Computed values

the Pd-Au-Cu-Sn compound PdAu$_{6}$Cu$_{2}$Sn$_{3}$ [P$\bar{3}$m1, No. 164] (at 6 GPa) was studied in GGA-PBE, where its theoretical band gap equals 0.00 eV. Within MS2, B1 AgF is found to have a mean Fermi velocity of 2.081 10⁵ m/s. the silver gold sulfide AgAuS [Cmcm, No. 63] was studied in GGA-PBEsol, where its mean electron mass equals 0.11 electron masses. Within GGA-PBEsol, the La-Ga compound LaGa$_{3}$ [Pm$\bar{3}$m, No. 221] (remark: without LO-TO splitting) is found to have a top optical phonon of 176 cm⁻¹. Within GGA-PBE, PbGeO$_{3}$ [Cm, No. 8] (+1% uniaxial strain along [100]) (remark: doubtful: it relaxed to a cell whose proportions differ from the given one's by over 8%) is found to have a volume of 16.6 Å³ per atom. In the lab, unstrained PbGeO3 (R-3) shows a volume of 17.08 Å³/atom (293 K, diffraction). Pb2GaSbO6 [P4/mmm] was studied in PET-OMat-S (machine-learned potential), where its elastic constant C44 equals 69.31 GPa, its Poisson's ratio (Hill average) equals 0.267, its longitudinal speed of sound in a polycrystal equals 5.273 km/s, its transverse speed of sound in a polycrystal equals 2.973 km/s and its elastic Debye temperature equals 418.2 K. Within vdW-DF2, the tin nitride Sn$_{3}$N$_{4}$ [I$\bar{4}$3d, No. 220] (remark: doubtful) is found to have a hole mass (harmonic mean over directions) of 2.042 m_e. Within r2SCAN+rVV10, WTiS$_{3}$Se [P3m1, No. 156] (at 4.5 GPa) is found to have a density of states within about 0.2 eV of the Fermi level of 0.256 states/eV per atom. Zn$_{2}$SiO$_{4}$ phase II (-2% biaxial strain in the (001) plane) was studied in GGA-PBE, where its volume equals 11.6 Å³ per atom. In experiments on unstrained Zn2SiO4 (R-3), the volume is 12.42 Å³/atom (diffraction). Within GGA-PBEsol, the potassium bromide K$_{2}$Br$_{3}$ [R$\bar{3}$c, No. 167] (at 8 GPa) is found to have a volume of 25.2 Å³ per atom. the vanadium arsenide VAs [Pnma, No. 62] (on the lattice of FeAs) was studied in GGA-PBEsol, where its density of states within about 0.2 eV of the Fermi level equals 0.437 states/eV per atom. Within GGA-PBE, the rhodium silicide RhSi [P2$_{1}$/c, No. 14] (-1.5% biaxial strain in the (100) plane) is found to have a mean in-plane stress, positive in tension of -5.865 GPa. Within r²SCAN, Ge$_{2}$Sc$_{2}$SeTe$_{4}$ [Cm, No. 8] (remark: without LO-TO splitting) is found to have a top optical phonon of 227 cm⁻¹. Cd$_{3}$SeTe$_{2}$ [P3m1, No. 156] was studied in PET-OMAD-S+D3(BJ) (machine-learned potential), where its energy of formation equals -0.33 eV per atom. Within GFN1-xTB (tight binding), GeSi$_{3}$ [P3m1, No. 156] is found to have a lowest optical phonon at the zone centre (negative if imaginary) of 76.76 cm⁻¹. the Ag-Cu-Au-Sn compound AgCuAu$_{2}$Sn$_{2}$ [Cmcm, No. 63] (-1.2% biaxial strain in the (001) plane) was studied in GGA-PBE (remark: doubtful), where its energy relative to the unstrained cell equals 2.452 meV/atom.